Computed values

According to HISS, SnS (tin sulfide) [Cmc21, No. 36] has a calculated Eg of 1.58 eV. In experiments on SnS (phase not stated), the band gap is 1.1 eV (indirect, bulk).

At the HISS level, intermetallic Ir8Al7Co [I4/mmm, No. 139] (near configuration) shows a DOS within ~0.4 eV of EF of 0.077 states/eV per atom, a spin polarization around the Fermi energy of 4.62 %, a net magnetic moment of the simulation cell (spin only) of 5.569 Bohr magnetons and a highest spin moment of any atom of 2.469 Bohr magnetons.

According to r2SCAN+D4, the (110) surface of Sr4CaTe5 [I4/mmm] (6.6 Å film) has a conduction band minimum below the vacuum level of 2.41 eV.

According to WC, intermetallic CrRu5 [P-62m, No. 189] has a calculated Eg of 0.00 eV.

At the r2SCAN meta-GGA level, TaO2 (tantalum oxide) [P21/c, No. 14] shows a smallest interatomic separation of 1.949 angstrom.

According to HSE03, the (110) face of intermetallic TaPtAl [F-43m, No. 216] (19.1 Å slab) has a calculated Eg of 0.00 eV.

At the HSE06 hybrid DFT level, a Pb substitutional on Si (next to 2 Ge and 2 Si) in ordered Si0.5Ge0.25Sn0.25 [I212121, No. 24] (on 1 of 16 sublattice sites) shows an energy of substitution of 0.67 eV.

At the r2SCAN+D3(BJ) level, a sheet of NbS3-I [P-1] (2 layers) shows a calculated Eg of 0.58 eV. Experiment gives bulk NbS3 (P-1) a band gap of 1.0 eV (photoconduction edge).